As measured, AlN (F-43m) has a smallest direct gap of 5.93 eV (film, spectroscopic ellipsometry). Calculations on layered hexagonal AlN (101̄0) (P6₃/mmc) (14.3-Å-thick slab) with HSE06@PBE yield a calculated lowest direct band-gap energy E_dir of 2.850 eV.
Calculations on a neutral vacant Ta site (Va_Ta) in Mo1 S4 Ta1 (P6̄m2) ((0001)-oriented, in-plane biaxial strain of +1%, supercell size 24 atoms) with optB88-vdW yield a mean density of states in a window of roughly ±0.4 eV centred on EF of 0.296 states/eV per atom.
Calculations on Mn1 S2 (P1̄) with r2SCAN+D3(BJ) (remark: doubtful) yield a hole conductivity effective mass (directional harmonic mean) of 1.247 m_0.
Calculations on orthorhombic perovskite LaScO₃ (001) (5.6-Å-thick slab) with DFT (PBEsol) yield a VBM depth below vacuum of 5.61 eV.